DFT results

NbSiC2 (space group Pmn21), neutral C vacancy (next to 3 Nb and 1 Si), 32-atom cell by optB88-vdW => average DOS within approximately ±0.4 eV of the Fermi level 0.447 states/eV per atom
NbVO5 (space group Pnma), substitutional Mg on the vanadium site, 1 out of 4 by PBEsol+U (remark: doubtful: the moment doesn't fit the electron count, so bands are partly filled on this k-mesh) => total spin moment per cell 1.369 Bohr magnetons, max. atomic spin moment m_s 0.916 Bohr magnetons
Y2Ni2O7 (space group Fd-3m), neutral O vacancy (next to 4 Y), simulation box of 44 atoms by r2SCAN+rVV10 => total spin moment per cell 2 Bohr magnetons, max. atomic spin moment m_s 0.290 Bohr magnetons
Ge2STe (space group P21/m), (100) surface, 17.3 Å film by LAK (remark: doubtful: the cells may differ in a second way, such as a distortion that only some of them made, so their differences needn't come from the stated change) => calculated E_g^dir 1.042 eV
ordered Sn0.2Si0.8 (space group Cm), neutral Sn on the Si site (site 4 of 5), tin-rich, 30 atoms/cell by DFT (LDA) (remark: doubtful: it includes the strain energy of another functional's geometry) => defect formation enthalpy ΔH_f 0.26 eV
Cu2ZnGeTe4 (space group I-42m), substitutional Sn on the Zn site, 1 out of 4 by r2SCAN+SOC (remark: doubtful: it includes the strain energy of another functional's geometry) => substitution energy E_sub 1.54 eV
Fe5Ni6Ge, (001) slab, ~10 Å thick, indexed on the ordered crystal's axes, outermost Fe replaced by Mn by DFT-PBEsol => vacuum work function 4.46 eV
MoPd9Ag2 (space group P4/mmm), substitutional In on the Ag site, 1 out of 4 by OFR2 => average DOS within approximately ±0.4 eV of the Fermi level 0.913 states/eV per atom
La7Zr (space group Fm-3m), Ca substituting for La (next to 12 La), 1 in 28 by DFT-HSE06 => average DOS within approximately ±0.4 eV of the Fermi level 1.269 states/eV per atom
Y2Ir4GeSi3 (space group P-4m2), neutral Ir vacancy (site 2 of 3), 30-atom cell, from the pure elements by DFT-r2SCAN => defect formation enthalpy ΔH_f 2.53 eV
Sr2Rh4ZnSn3 (space group P-4m2) by PET-OMat-S (machine-learned potential) => Voigt–Reuss–Hill shear modulus 26.72 GPa, Young's modulus (Voigt–Reuss–Hill average) 72.90 GPa, C11 126.0 GPa, C12 60.17 GPa, C13 77.21 GPa, C33 124.9 GPa
TaSn3S6Se2 (space group Pm), two-dimensional (2D) nanosheet, 2 ML by HISS => calculated energy band gap 0.00 eV
HfWSi (space group Pnma) by AM05 => average DOS within approximately ±0.4 eV of the Fermi level 0.399 states/eV per atom
Ti2InN (space group P63/mmc), (11-20) surface, 7.6 Å film by optPBE-vdW => average DOS within approximately ±0.2 eV of the Fermi level 0.693 states/eV per atom
Ga5NPAs3 (space group Cm) by PET-OMat-S+D3(BJ) (machine-learned potential) => formation energy from the elements -0.27 eV atom⁻¹
β-InSe, substitutional Re on the Se site, 6.25% Re-doped by LC-ωPBE => calculated widest DOS gap near the Fermi level E_F 4.505 eV, calculated occupied-unoccupied gap 4.505 eV, total spin moment per cell 3 Bohr magnetons, max. atomic spin moment m_s 2.543 Bohr magnetons; vs observed: undoped InSe (P63/mmc): band gap = 1.27 eV (300 K, optical absorption)
Y6NiSi2 (space group P-62m) by DFT-HSE06 => average DOS within approximately ±0.4 eV of the Fermi level 0.928 states/eV per atom
ZrSe2Br2 (space group P-1), sheet, 1 layer by PET-MAD-S 1.6+D3(BJ) (machine-learned potential) => cleavage energy E_cl 0.28 J/m²
Rb5Co2O4 (space group P-1), substitutional Ni on the Co site (3-fold site), 1 out of 8 by DFT-PBEsol => calculated occupied-unoccupied gap 0.000 eV
ordered Mo0.875W0.125N (space group C2/m) by DFT-HSE06 (remark: doubtful: it includes the strain energy of another functional's geometry) => ΔE_mix vs. P63/mmc MoN and P63/mmc WN 9.345 meV/atom
LuPo (space group Fm-3m), substitutional Zr on the Lu site, 1 out of 16 by DFT-r2SCAN => substitution energy E_sub 1.16 eV
4H-Ge (space group P6_3/mmc), Cl at a substitutional site (site 2 of 2), 1 out of 72 by DFT-PBEsol (remark: doubtful) => substitution energy E_sub 1.35 eV
LiLuNiGe (space group F-43m), Mg substituting for Li, 1 in 8 by DFT-HSE06 => calculated occupied-unoccupied gap 0.000 eV
ordered PtS0.5Se1.5, neutral Pt on the Se site (site 1 of 2) in a sheet, pure-element reservoirs, 24-atom supercell by DFT-r2SCAN => defect formation enthalpy ΔH_f 2.06 eV